Crystal, Symmetry, Case, Functional, Result, experiment
Pt1 S4 Sn1, "P3m1, trigonal", -1% biaxial strain in the (0001) plane, B3LYP, theoretical direct band gap 2.683 eV, -
As5 Ga3 In2, "Imm2, orthorhombic", +2% biaxial strain in the (001) plane, GW (G0W0@HSE06), theoretical direct band gap 0.750 eV, "Ga0.6In0.4As (alloy, F-43m): band gap 0.9 eV (polycrystal, direct, n-type, extrapolated to 0 K, optical absorption)"
C2H6Zn, "P21/c, monoclinic", on the lattice of C2H6Hg, DD-r²SCANH, theoretical direct band gap 7.273 eV, -
CH3N3O2Se, "P-1, triclinic", -, PBEsol+D3(BJ), theoretical direct band gap 3.700 eV, -
K2 Mg1 P2 Rb2, "R-3m, rhombohedral", on the lattice of Rb2K2CdP2, M06-2X, theoretical direct band gap 2.805 eV, -
S2 Te1 Y2, "Immm, orthorhombic", -, DFT-PBEsol, theoretical direct band gap 2.002 eV, -
In2 Na2 S3 Te1, "C2, monoclinic", on the lattice of Ag2In2S3Te, DFT-PBEsol, theoretical direct band gap 1.808 eV, -
Ge5 O16 Si3, "P1, triclinic", at 3 GPa, DFT-HSE06, theoretical direct band gap 6.231 eV, -
α-plumbous oxide, -, +1% uniaxial strain along [100], MN15, theoretical direct band gap 4.942 eV, "unstrained PbO (P4/nmm): smallest direct gap 2.84 eV (300 K, optical absorption)"
AGS, "P3m1, trigonal", +1.5% uniaxial strain along [11-20], DFT-HSE06, theoretical direct band gap 1.937 eV; reciprocal of the direction-averaged inverse hole effective mass 0.540 m0; strain-induced change in total energy 0.422 meV per atom; axial stress under uniaxial loading (tensile positive) 0.564 GPa, "unstrained AgGaS2 (chalcopyrite, I-42d): band gap 2.7 eV (298 K)"
Cd3 Hg2 Se3 Te2, "Cm, monoclinic", -, DFT-r2SCAN, theoretical direct band gap 0.213 eV, -
K2SrPbI6, Fm-3m, -, r²SCAN+D3(BJ), theoretical direct band gap 3.588 eV, -
O6 Si2 Ti1, "C2, monoclinic", +3.6% shear strain between [001] and [010], DFT-PBEsol, theoretical direct band gap 4.387 eV, -
chalcopyrite copper aluminium disulphide, -, -1% biaxial strain in the (110) plane, DFT-HSE06, theoretical direct band gap 3.106 eV; median of the optical transition energies 7.887 eV, unstrained CuAlS2 (I-42d): band gap 3.45 eV
C4H4I2HgN2, "C2/c, monoclinic", on the lattice of C4H4Br2HgN2, HSE06+D3(BJ), theoretical direct band gap 2.272 eV; reciprocal of the direction-averaged inverse hole effective mass 0.424 m0, -
C26H18Se2, P-1, at 2 GPa, rVV10, theoretical direct band gap 1.748 eV, -
At1 I3 Si1, "Pmn21, orthorhombic", at 4 GPa, DSH, theoretical direct band gap 2.701 eV, -
carbon bisulfide, "R-3c, rhombohedral", at 1 GPa, LC-ωPBE, theoretical direct band gap 8.994 eV, -
Mg6 Pb2 S1 Se4 Te3, "Fmm2, orthorhombic", -3% biaxial strain in the (001) plane, DFT-HSE06, theoretical direct band gap 2.088 eV; strain-induced change in total energy 6.247 meV per atom; average in-plane stress (tensile positive) -1.100 GPa, -
indium orthotantalate, "Cmcm, orthorhombic", -1.6% biaxial strain in the (001) plane, AM05, theoretical direct band gap 3.415 eV, -
monoclinic benzene (C6H6), -, -, HSE06+D3, theoretical direct band gap 5.465 eV, -
Zn4S2SeTe, Pm, -, GW (G0W0@r²SCAN), theoretical direct band gap 1.904 eV, -
cubic trihafnium tetranitride, -, -, DFT-HSE06, theoretical direct band gap 1.953 eV, "band gap 1.8 eV (at an unstated temperature, by x-ray absorption and emission)"
F2 Pd1 S1 Se5, "P1, triclinic", -, DFT-HSE06, theoretical direct band gap 1.910 eV, -